compound	symmetry	theory	volume [Å³ per atom]	experiment
half-Heusler ZrNiSn	F-43m	r²SCAN	19.1	volume 18.91 Å³/atom (diffraction)
rock-salt NaI	-	revPBE	37.3	volume 33.90 Å³/atom (diffraction)
TbB4	P4/mbm	SCAN	10.1	volume 10.22 Å³/atom (diffraction)
Mg10Si3O14(OH)4	Pnn2	PBE0	8.9	volume 8.94 Å³/atom (diffraction)